Calculations on BaLi₂Ga (R-3m) with r²SCAN yield a V/N of 27 A^3/atom.
With PBEsol, we obtain for Ca₂Co₃Pb (R-3m) a V/N of 18 A^3/atom.
With PET-OMat-S (machine-learned potential), we obtain for HfTaMn₂ (P4/mmm) a V/N of 15 A^3/atom.
Calculations on A15 V₃Sn (Pm-3n) with PBEsol yield a V/N of 15 A^3/atom. Experiment gives it a volume of 15.35 Å³/atom (diffraction).
Calculations on IrCoSi (P4/nmm) with PBEsol yield a V/N of 12 A^3/atom.
With MACE-MPA-0 (machine-learned potential), we obtain for CuAgAl₂O₄ (R-3m) (periodic 2/2 multilayer) a V/N of 11 A^3/atom.
With r²SCAN, we obtain for NiAs-type MgTe (P63/mmc) a V/N of 26 A^3/atom. As measured, MgTe (P63mc) has a volume of 32.42 Å³/atom (diffraction).
Calculations on CrFeSiGe (P4/mmm) (periodic 2/2 multilayer) with PBEsol yield a V/N of 12 A^3/atom.
Calculations on lautite (CuAsS) with SG4 yield a V/N of 19 A^3/atom. Experimentally, it has a volume of 19.37 Å³/atom (diffraction).
With HSE06, we obtain for RbAgC₂ (P4₂/mmc) a V/N of 28 A^3/atom.
With r2SCAN+D3(BJ)-ATM, we obtain for Nb₅RuGe₂ (P-4m2) a V/N of 16 A^3/atom.
With SG4, we obtain for Ca₄AgAuN₂ (Amm2) (periodic 1/1 multilayer) a V/N of 19 A^3/atom.
Calculations on cubic inverse perovskite Ca₃GeO with HSE06 yield a V/N of 21 A^3/atom. Measurements on it find a volume of 21.14 Å³/atom (diffraction).
With HSE06, we obtain for ordered TaSi₀.₅Ge₁.₅ (Amm2) a V/N of 16 A^3/atom.
Calculations on CsScO₂ (R-3m) with SevenNet-0 (machine-learned potential) yield a V/N of 17 A^3/atom.
Calculations on VMoNi₄ (Pmmm) (periodic 1/1 multilayer) with PBEsol yield a V/N of 11 A^3/atom.